DFT results

Calculations on MgLaAuGe2 (I-4m2) with PBEsol yield a theoretical band gap of 0.00 eV.
Calculations on rhombohedral BN (P = 4.5 GPa) with HSE06+BSE yield a binding energy of the lowest direct exciton of 0.726 eV, an energy of the lowest bright exciton of 5.337 eV and a refractive index at 589 nm with excitons of 2.249. Experiment gives BN (cubic (zincblende), F-43m) at ambient pressure a refractive index of 2.117 (at 589 nm, 300 K). Experiment gives BN (hBN, P63/mmc) at ambient pressure an exciton binding energy of 149 meV (single crystal, optical absorption and cathodoluminescence).
Calculations on LaYCoNiSe6 (No. 146) with AM05 yield a density of states within about 0.4 eV of the Fermi level of 0.600 states/eV per atom and an energy of mixing from La2CoNiSe6 and Y2CoNiSe6 in the R-3 structure of 9.829 meV/atom.
Calculations on BaMgPd2Zn2 (No. 164) (+1% (11-20) biaxial strain, out-of-plane dimension fixed) with PBEsol (remark: without LO-TO splitting) yield a highest zone-center phonon frequency of 238 cm⁻¹.
With r²SCAN, we obtain for ZrTaPt (P4/nmm) (remark: without LO-TO splitting) a highest zone-center phonon frequency of 192 cm⁻¹.
Calculations on CdHg2ZnTe4 (Amm2) with HISS yield a mean electron effective mass of 0.07 electron masses.
Calculations on ZnAsS3 (No. 12) with rVV10 yield a bulk modulus of 35 GPa.
With SCAN+rVV10, we obtain for Ag2Te2Se (No. 12) a density of states within about 0.2 eV of the Fermi level of 0.521 states/eV per atom.
With LDA, we obtain for PbGe (No. 25) (in the SnGe lattice) a density of states within about 0.2 eV of the Fermi level of 0.194 states/eV per atom.
Calculations on Rb3CuI2 (No. 71) (+1.5% (001) biaxial strain, out-of-plane dimension fixed) with DD-RSH-CAM yield a theoretical smallest direct gap of 3.822 eV.
Calculations on CsBaAs (No. 129) with PET-OMat-S+D3(BJ) (machine-learned potential) yield a lowest optical phonon at the zone centre (negative if imaginary) of 35.50 cm⁻¹.
Calculations on Pb2SeTe (No. 166) (+3% (0001) biaxial strain, out-of-plane dimension fixed) with HISS+SOC yield a theoretical band gap of 0.28 eV. In the lab, unstrained PbSe0.5Te0.5 (alloy, Fm-3m) shows a band gap of 0.3 eV (300 K, optical gap).